Computed values

MoW2NbS8 (space group P-6m2) by PBE+D3(BJ) -> Voigt–Reuss–Hill shear modulus 42.98 GPa, VRH-averaged elastic modulus E 105.2 GPa, stiffness matrix element C11 228.1 GPa, stiffness matrix element C12 57.95 GPa, stiffness matrix element C13 10.22 GPa, stiffness matrix element C33 69.85 GPa
zinc-blende ZnS (space group F-43m) by PBEsol -> atomic volume 19 Å³/atom [expt.: volume = 20.51 Å³/atom (diffraction)]
2H-CuAlO2 (space group P63/mmc), (11-20) surface, 4.3 Å film by optB88-vdW -> E_vac − E_CBM 3.6 eV
ordered Na0.5Li0.5Ag4Cl5 (space group P-1) by PBE+D4 -> energy of mixing ΔE_mix (reference states: NaAg4Cl5 and LiAg4Cl5, both in space group C2/m) 0.808 meV per atom